Relaxed structures from a DFT study of B on O's site in TiO2 (P42/mnm)

They can include metastable forms and reference structures, such as a clean host or a free molecule. Learned potentials proposed many of the starting structures, and made any amorphous part.

A periodic cell (BO51Ti26, charge +5), relaxed in r2SCAN with forces of up to 0.27 eV/Å left:
78
Lattice="9.1927 0 -2.9531 0 4.5963 -8.8593 4.5963 9.1927 0" pbc="T T T"
Ti 13.608 13.735 -11.696
O 10.161 12.841 -10.417
O 8.323 5.521 -10.296
Ti 6.894 6.977 -10.349
O 10.061 8.281 -10.341
O 8.319 10.126 -10.297
Ti 11.543 11.344 -10.289
B 2.371 4.631 -9.51
Ti 4.936 4.461 -8.977
Ti 9.283 4.62 -8.818
O 1.677 5.726 -8.791
O 5.926 6.026 -8.844
O 3.27 7.722 -8.791
O 7.802 7.792 -8.843
Ti 4.684 9.18 -8.795
Ti 9.149 9.19 -8.795
O 6.034 10.637 -8.846
O 10.617 10.572 -8.838
O 12.36 12.399 -8.836
O 7.695 12.78 -8.753
O 5.457 3.713 -7.363
O 8.306 5.491 -7.367
Ti 6.924 6.856 -7.358
O 5.555 8.318 -7.351
O 10.126 8.294 -7.381
O 8.317 10.139 -7.39
Ti 11.564 11.507 -7.385
Ti 2.161 7.067 -7.336
O 3.742 10.065 -7.347
O 12.93 10.086 -7.344
Ti 6.87 11.536 -7.307
O 5.433 12.838 -7.336
O 3.21 3.244 -5.891
O 7.798 3.191 -5.875
Ti 9.164 4.568 -5.929
O 1.496 5.948 -5.92
O 5.96 5.988 -5.923
O 10.628 5.986 -5.911
O 3.264 7.731 -5.941
O 7.804 7.792 -5.913
Ti 4.63 9.12 -5.887
Ti 9.272 9.235 -5.949
O 6.024 10.611 -5.89
O 10.6 10.601 -5.872
Ti 4.773 4.44 -5.696
Ti 6.939 6.966 -4.48
Ti 6.945 2.201 -4.384
Ti 2.295 2.269 -4.425
O 0.913 3.692 -4.397
O 10.103 3.7 -4.375
O 3.751 5.459 -4.426
O 8.28 5.488 -4.435
Ti 2.375 6.875 -4.365
Ti 11.466 6.88 -4.422
O 5.533 8.318 -4.389
O 10.097 8.288 -4.431
O 8.29 10.083 -4.428
O 12.934 10.062 -4.385
O 5.558 3.672 -4.315
Ti 9.166 9.164 -3.055
Ti 9.145 4.684 -2.988
O 7.84 7.733 -2.966
O 12.425 7.744 -2.96
Ti 4.653 9.283 -2.967
O 5.979 1.388 -2.906
O 1.407 1.467 -2.914
O 3.262 3.181 -2.929
O 7.806 3.194 -2.931
O 5.952 6.037 -2.933
O 10.592 5.973 -2.935
O 3.277 7.759 -2.91
Ti 4.535 4.672 -2.85
Ti 2.347 2.516 -1.487
O 5.531 3.745 -1.454
Ti 6.871 6.74 -1.544
O 3.485 0.705 -1.391
O 3.672 5.452 -1.404
O 5.86 8.511 -1.356

A periodic cell (BO127Ti64, charge +5), relaxed in r2SCAN:
192
Lattice="-9.1927 -9.1927 0 9.1927 -9.1927 0 0 -9.1927 11.8124" pbc="T T T"
O -1.414 -15.149 0.002
Ti -4.614 -13.778 0.022
Ti 4.617 -13.756 0.005
O 1.371 -12.391 0.002
Ti 4.589 -9.181 0.013
O -7.535 -8.073 0.049
O -3.313 -7.771 0.004
O 6.007 -7.791 0.007
O -5.957 -6.082 0.038
Ti -0.021 -4.615 0.005
O -6.118 -10.198 0.085
Ti 9.006 -9.182 0.085
O -5.499 -12.815 1.45
O -0.867 -17.417 1.488
Ti -2.35 -16.032 1.478
Ti 2.147 -15.916 1.507
O -3.714 -14.657 1.483
O 0.846 -14.696 1.457
O -0.911 -12.871 1.486
O 3.672 -12.911 1.473
Ti -6.967 -11.476 1.547
Ti -2.261 -11.498 1.481
Ti 2.289 -11.478 1.459
Ti 6.864 -11.519 1.512
O -8.378 -10.138 1.498
O -3.785 -10.051 1.486
O 0.879 -10.088 1.471
O 5.495 -10.09 1.469
O -0.933 -8.289 1.47
O 3.692 -8.283 1.472
Ti -2.297 -6.878 1.506
Ti 2.287 -6.884 1.457
O -3.68 -5.476 1.47
O 0.892 -5.48 1.472
O -0.907 -3.692 1.472
O 1.477 -17.052 2.904
O -3.199 -16.978 2.944
O 3.233 -15.276 2.883
Ti 4.606 -13.8 2.94
O 1.376 -12.402 2.937
O 3.19 -10.598 2.942
O -6.005 -10.522 2.947
Ti -0.006 -9.174 2.932
Ti 4.593 -9.19 2.916
O -3.259 -7.816 2.928
O 1.389 -7.775 2.941
O 3.187 -5.961 2.935
Ti -0.021 -4.604 2.935
Ti 0.02 -18.411 3.005
O -1.412 -15.159 2.952
Ti -0.019 -13.781 3.021
Ti -4.621 -13.738 2.97
O -7.792 -12.371 2.963
O -3.209 -12.361 2.962
O 5.984 -12.396 2.954
O -1.425 -10.577 2.957
O 7.766 -10.581 2.953
O -1.416 -6.003 2.954
Ti -4.46 -9.342 3.181
O 0.887 -19.284 4.448
O -0.894 -17.466 4.43
O 3.736 -17.518 4.443
Ti -2.294 -16.069 4.414
O -3.703 -14.662 4.416
O 0.91 -14.716 4.407
O 5.482 -14.702 4.421
O -5.493 -12.85 4.437
O -0.888 -12.908 4.449
O 3.669 -12.918 4.406
O 8.288 -12.883 4.418
Ti -2.246 -11.568 4.444
Ti 2.279 -11.516 4.388
Ti 6.902 -11.48 4.443
O 0.896 -10.089 4.415
O 5.487 -10.092 4.412
O -0.915 -8.295 4.431
O 3.687 -8.285 4.403
Ti 2.309 -6.857 4.387
O 0.894 -5.481 4.413
Ti 2.326 -16.144 4.454
Ti -6.882 -11.469 4.482
O -3.657 -10.135 4.537
Ti -2.322 -6.904 4.459
Ti 4.592 -9.185 5.81
O 1.394 -21.57 5.905
O -1.412 -19.782 5.907
O 3.194 -19.763 5.931
Ti -0.025 -18.372 5.938
O -3.226 -16.983 5.891
O 1.408 -16.998 5.903
O 5.995 -16.988 5.931
O -5.992 -15.176 5.893
O -1.408 -15.195 5.919
O 3.198 -15.214 5.893
Ti -4.583 -13.782 5.917
Ti 4.576 -13.771 5.886
O -3.166 -12.385 5.93
O 1.387 -12.399 5.897
O 5.982 -12.393 5.897
O -1.366 -10.594 5.912
O 3.195 -10.601 5.875
Ti 0.019 -9.202 5.862
O 1.394 -7.775 5.881
O -1.405 -5.993 5.896
Ti -0.005 -4.584 5.859
Ti 4.567 -18.348 6.043
Ti 0.038 -13.839 5.957
O -5.538 -17.504 7.348
Ti -6.923 -16.099 7.312
Ti 2.319 -11.455 7.315
O -0.902 -22.091 7.377
Ti -2.297 -20.699 7.381
Ti 2.283 -20.669 7.408
O -3.717 -19.288 7.357
O 0.888 -19.276 7.39
O -0.933 -17.485 7.392
O 3.695 -17.476 7.434
Ti -2.354 -16.112 7.358
Ti 2.286 -16.08 7.403
Ti 6.887 -16.062 7.396
O -8.283 -14.677 7.363
O -3.694 -14.671 7.385
O 0.896 -14.701 7.406
O 5.495 -14.689 7.38
O -5.493 -12.875 7.386
O -0.897 -12.905 7.383
O 3.678 -12.909 7.373
Ti -2.239 -11.448 7.379
O -3.675 -10.081 7.414
O 0.93 -10.055 7.393
O -0.872 -8.274 7.396
Ti -4.652 -18.422 8.704
Ti 0.014 -22.995 8.784
O -3.198 -21.597 8.849
O -1.403 -19.799 8.846
O -5.939 -15.189 8.832
Ti 4.606 -13.817 8.832
O 1.342 -12.383 8.847
O 3.218 -10.654 8.838
Ti 0.023 -9.088 8.807
O 1.39 -21.589 8.864
O 3.198 -19.782 8.876
Ti -0.029 -18.388 8.877
Ti 4.618 -18.391 8.93
O -3.288 -16.984 8.879
O 1.387 -16.98 8.863
O 6.012 -16.985 8.871
O -7.791 -16.905 8.867
O -1.43 -15.208 8.86
O 3.19 -15.179 8.863
O 7.81 -15.181 8.867
Ti -0.084 -13.829 8.881
Ti -4.556 -13.711 8.851
O -3.18 -12.359 8.859
O -1.321 -10.584 8.901
O -3.669 -19.325 10.237
Ti 2.254 -11.683 10.234
O -0.894 -22.083 10.31
O 3.668 -22.104 10.342
Ti -2.265 -20.759 10.315
Ti 2.287 -20.677 10.338
O 0.878 -19.283 10.342
O -0.943 -17.489 10.337
O 3.699 -17.477 10.349
Ti -2.339 -16.067 10.312
Ti 2.282 -16.084 10.333
Ti 6.879 -16.056 10.344
Ti -6.844 -15.863 10.251
O -3.69 -14.665 10.333
O 0.893 -14.674 10.335
O 5.491 -14.683 10.336
O -0.92 -12.902 10.345
O 3.71 -12.86 10.341
Ti -2.288 -11.484 10.321
O 0.909 -23.878 10.374
O 5.51 -19.282 10.355
O -5.737 -17.678 10.395
O 8.344 -17.476 10.361
O 1.247 -9.879 10.429
B -6.848 -18.359 11.135
Ti -4.299 -18.525 11.684
Ti -0.069 -22.907 11.788
O -3.203 -21.565 11.806
O 5.987 -21.571 11.811
O -1.449 -19.757 11.81
O 3.193 -19.785 11.811
Ti -0.017 -18.37 11.802
O 1.383 -16.974 11.809
O -1.415 -15.205 11.81
O 3.189 -15.167 11.809
O 1.411 -12.344 11.8
O -1.389 -10.598 11.809

A periodic cell (BO51Ti26, charge +5), relaxed in HSE06 with forces of up to 0.15 eV/Å left:
78
Lattice="9.1927 0 -2.9531 0 4.5963 -8.8593 4.5963 9.1927 0" pbc="T T T"
Ti 13.608 13.722 -11.691
Ti 6.894 6.98 -10.359
O 10.151 12.849 -10.404
O 8.333 5.504 -10.309
O 10.052 8.292 -10.337
O 8.322 10.123 -10.3
Ti 11.541 11.336 -10.283
B 2.377 4.639 -9.503
Ti 4.942 4.458 -8.979
Ti 9.296 4.627 -8.827
O 1.686 5.733 -8.791
O 5.937 6.015 -8.846
O 3.239 7.739 -8.793
O 7.794 7.782 -8.843
Ti 4.692 9.187 -8.799
Ti 9.129 9.189 -8.78
O 6.048 10.643 -8.842
O 10.625 10.577 -8.842
O 12.357 12.38 -8.83
O 7.696 12.79 -8.747
O 5.447 3.729 -7.36
O 8.314 5.478 -7.364
Ti 6.928 6.846 -7.365
O 5.535 8.316 -7.356
O 10.108 8.305 -7.378
O 8.326 10.132 -7.387
Ti 11.569 11.512 -7.392
Ti 2.138 7.099 -7.325
O 3.746 10.064 -7.349
O 12.936 10.08 -7.345
Ti 6.859 11.54 -7.29
O 5.436 12.842 -7.327
Ti 9.288 9.244 -5.954
O 3.211 3.234 -5.889
O 7.798 3.179 -5.879
Ti 9.153 4.554 -5.935
O 1.492 5.962 -5.915
O 5.975 5.99 -5.923
O 10.635 5.995 -5.909
O 3.25 7.735 -5.939
O 7.787 7.778 -5.913
Ti 4.628 9.107 -5.896
O 6.034 10.616 -5.886
O 10.61 10.598 -5.87
Ti 4.787 4.431 -5.672
Ti 6.941 6.972 -4.484
Ti 6.958 2.182 -4.377
Ti 2.294 2.27 -4.425
O 0.91 3.707 -4.403
O 10.095 3.699 -4.372
O 3.761 5.453 -4.414
O 8.292 5.479 -4.435
Ti 2.375 6.861 -4.358
Ti 11.47 6.884 -4.434
O 5.519 8.321 -4.397
O 10.09 8.294 -4.431
O 8.301 10.079 -4.424
O 12.944 10.05 -4.389
O 5.554 3.669 -4.322
Ti 9.158 9.152 -3.074
Ti 9.145 4.7 -2.998
O 7.833 7.729 -2.976
O 12.422 7.745 -2.962
Ti 4.651 9.299 -2.983
O 5.992 1.389 -2.91
O 1.408 1.471 -2.932
O 3.249 3.181 -2.918
O 7.796 3.185 -2.93
O 5.967 6.036 -2.917
O 10.601 5.979 -2.941
O 3.26 7.759 -2.918
Ti 4.535 4.674 -2.835
Ti 2.341 2.522 -1.489
Ti 6.873 6.733 -1.548
O 3.484 0.704 -1.39
O 5.519 3.737 -1.445
O 3.689 5.462 -1.413
O 5.871 8.516 -1.351

A periodic cell (BO51Ti26, charge +4, net moment 1 μB), relaxed in HSE06 with forces of up to 0.17 eV/Å left:
78
Lattice="9.1927 0 -2.9531 0 4.5963 -8.8593 4.5963 9.1927 0" pbc="T T T"
Ti 13.609 13.704 -11.687
Ti 6.893 6.974 -10.364
O 10.156 12.854 -10.407
O 8.334 5.509 -10.313
O 10.048 8.295 -10.347
O 8.313 10.128 -10.302
Ti 11.545 11.336 -10.288
B 2.381 4.62 -9.481
Ti 4.941 4.458 -8.986
O 10.614 10.582 -8.851
Ti 9.302 4.646 -8.818
O 5.934 6.01 -8.849
O 7.792 7.784 -8.848
Ti 4.634 9.12 -8.794
Ti 9.123 9.195 -8.792
O 6.054 10.65 -8.838
O 12.35 12.386 -8.829
O 7.71 12.775 -8.752
O 1.711 5.707 -8.73
O 3.305 7.75 -8.708
O 5.453 3.735 -7.367
O 8.308 5.488 -7.367
Ti 6.936 6.843 -7.353
O 10.105 8.313 -7.384
O 8.325 10.124 -7.383
O 12.918 10.077 -7.35
Ti 11.571 11.513 -7.397
Ti 2.155 7.104 -7.341
O 5.557 8.33 -7.342
O 3.746 10.076 -7.343
Ti 6.848 11.523 -7.265
O 5.425 12.841 -7.315
Ti 9.285 9.237 -5.957
O 7.797 3.18 -5.892
O 3.221 3.251 -5.909
Ti 9.161 4.549 -5.918
O 1.487 5.973 -5.901
O 5.969 5.989 -5.929
O 10.639 5.995 -5.914
O 3.241 7.754 -5.93
O 7.786 7.777 -5.904
Ti 4.67 9.141 -5.902
O 6.031 10.612 -5.89
O 10.607 10.593 -5.87
Ti 4.78 4.431 -5.682
Ti 11.472 6.87 -4.461
Ti 6.92 6.961 -4.471
Ti 6.949 2.174 -4.378
Ti 2.335 2.312 -4.362
O 0.903 3.713 -4.406
O 10.052 3.725 -4.384
O 3.774 5.477 -4.428
O 8.272 5.493 -4.438
Ti 2.409 6.865 -4.39
O 5.507 8.31 -4.398
O 10.09 8.287 -4.432
O 8.309 10.08 -4.422
O 12.954 10.059 -4.381
O 5.57 3.678 -4.342
Ti 9.138 9.123 -3.082
O 1.378 1.442 -3.01
O 3.27 3.227 -2.997
Ti 9.147 4.703 -3.011
O 7.828 7.739 -2.984
O 12.421 7.748 -2.962
Ti 4.645 9.305 -2.993
O 5.995 1.391 -2.919
O 7.787 3.186 -2.93
O 5.969 6.037 -2.912
O 10.597 5.981 -2.936
O 3.26 7.758 -2.908
Ti 4.511 4.635 -2.839
Ti 2.294 2.445 -1.456
Ti 6.854 6.718 -1.518
O 3.485 0.691 -1.383
O 5.517 3.737 -1.448
O 3.691 5.458 -1.407
O 5.87 8.52 -1.336

A periodic cell (BO51Ti26, charge +5), relaxed in DD-RSH-CAM:
78
Lattice="9.1927 0 -2.9531 0 4.5963 -8.8593 4.5963 9.1927 0" pbc="T T T"
Ti 13.61 13.712 -11.694
Ti 6.892 6.972 -10.36
O 10.146 12.848 -10.399
O 8.338 5.497 -10.316
O 10.044 8.302 -10.335
O 8.317 10.117 -10.306
Ti 11.543 11.342 -10.284
B 2.381 4.639 -9.495
Ti 4.94 4.463 -8.978
Ti 9.288 4.631 -8.826
O 1.689 5.737 -8.795
O 5.948 6.005 -8.85
O 3.217 7.755 -8.798
O 7.786 7.78 -8.843
Ti 4.685 9.194 -8.802
Ti 9.127 9.191 -8.779
O 6.058 10.648 -8.843
O 10.624 10.581 -8.845
O 12.354 12.375 -8.831
O 7.7 12.799 -8.743
O 5.447 3.739 -7.361
O 8.315 5.477 -7.366
Ti 6.931 6.851 -7.365
O 5.525 8.315 -7.358
O 10.098 8.312 -7.378
O 8.327 10.129 -7.384
Ti 11.566 11.499 -7.391
Ti 2.136 7.112 -7.326
O 3.748 10.062 -7.348
O 12.941 10.08 -7.345
Ti 6.858 11.542 -7.29
O 5.438 12.847 -7.325
O 3.215 3.228 -5.882
O 7.799 3.174 -5.885
Ti 9.148 4.555 -5.934
O 1.484 5.978 -5.92
O 5.979 5.984 -5.916
O 10.643 5.998 -5.91
O 3.237 7.743 -5.942
O 7.776 7.772 -5.912
Ti 4.632 9.111 -5.897
Ti 9.285 9.248 -5.95
O 6.041 10.622 -5.886
O 10.614 10.597 -5.872
Ti 4.786 4.428 -5.674
Ti 6.932 6.964 -4.484
Ti 6.963 2.183 -4.377
Ti 2.303 2.277 -4.421
O 0.909 3.712 -4.406
O 10.092 3.702 -4.378
O 3.767 5.448 -4.411
O 8.297 5.479 -4.435
Ti 2.376 6.854 -4.363
Ti 11.476 6.882 -4.44
O 5.517 8.321 -4.399
O 10.085 8.295 -4.432
O 12.949 10.041 -4.388
O 8.306 10.076 -4.417
O 5.552 3.664 -4.325
Ti 9.159 9.139 -3.071
Ti 9.155 4.702 -2.997
O 7.828 7.729 -2.979
O 12.42 7.742 -2.958
Ti 4.654 9.303 -2.985
O 6.001 1.388 -2.916
O 1.411 1.472 -2.933
O 3.238 3.186 -2.908
O 7.791 3.179 -2.932
O 5.975 6.03 -2.912
O 10.604 5.982 -2.941
O 3.254 7.756 -2.92
Ti 4.547 4.66 -2.839
Ti 6.884 6.736 -1.551
Ti 2.327 2.515 -1.485
O 3.483 0.701 -1.385
O 5.517 3.735 -1.44
O 3.703 5.463 -1.419
O 5.88 8.515 -1.337

A periodic cell (BO51Ti26, charge +4, net moment 1 μB), relaxed in DD-RSH-CAM:
78
Lattice="9.1927 0 -2.9531 0 4.5963 -8.8593 4.5963 9.1927 0" pbc="T T T"
Ti 13.616 13.703 -11.686
Ti 6.894 6.97 -10.363
O 10.152 12.852 -10.408
O 8.338 5.502 -10.317
O 10.037 8.307 -10.345
O 8.312 10.123 -10.302
Ti 11.547 11.342 -10.289
B 2.392 4.623 -9.469
Ti 4.944 4.461 -8.985
O 5.947 6.007 -8.852
O 10.617 10.585 -8.85
Ti 9.291 4.644 -8.815
O 7.786 7.784 -8.849
Ti 4.619 9.122 -8.799
Ti 9.128 9.197 -8.788
O 6.061 10.657 -8.842
O 12.347 12.378 -8.83
O 1.723 5.707 -8.724
O 3.281 7.767 -8.695
O 7.713 12.778 -8.743
O 5.452 3.742 -7.366
O 8.309 5.488 -7.369
Ti 6.943 6.856 -7.356
O 10.096 8.317 -7.382
O 8.327 10.124 -7.383
O 12.922 10.076 -7.353
Ti 11.57 11.499 -7.391
Ti 2.143 7.12 -7.325
O 5.543 8.326 -7.346
O 3.749 10.075 -7.342
Ti 6.842 11.52 -7.282
O 5.428 12.844 -7.313
Ti 9.28 9.238 -5.955
O 3.222 3.24 -5.908
O 7.797 3.173 -5.892
Ti 9.159 4.552 -5.917
O 1.481 5.983 -5.897
O 5.975 5.988 -5.929
O 10.642 5.999 -5.91
O 3.232 7.752 -5.926
O 7.777 7.772 -5.905
Ti 4.671 9.147 -5.902
O 6.036 10.614 -5.895
O 10.615 10.593 -5.871
Ti 4.783 4.429 -5.685
Ti 11.48 6.87 -4.457
Ti 6.911 6.952 -4.469
Ti 6.957 2.179 -4.377
Ti 2.338 2.316 -4.38
O 0.901 3.72 -4.408
O 10.042 3.734 -4.39
O 3.778 5.471 -4.428
O 8.276 5.494 -4.439
Ti 2.404 6.858 -4.383
O 5.502 8.31 -4.403
O 10.086 8.289 -4.434
O 8.315 10.075 -4.422
O 12.964 10.054 -4.382
O 5.568 3.674 -4.343
Ti 9.143 9.117 -3.08
O 1.383 1.44 -3.026
O 3.261 3.227 -3.009
Ti 9.154 4.703 -3.011
O 7.822 7.739 -2.985
O 12.421 7.746 -2.958
Ti 4.654 9.314 -2.994
O 6.003 1.391 -2.921
O 7.784 3.184 -2.931
O 5.974 6.035 -2.913
O 10.602 5.984 -2.937
O 3.25 7.754 -2.909
Ti 4.513 4.618 -2.842
Ti 2.29 2.441 -1.457
Ti 6.861 6.718 -1.527
O 3.49 0.691 -1.373
O 5.506 3.723 -1.443
O 3.691 5.452 -1.414
O 5.882 8.529 -1.321
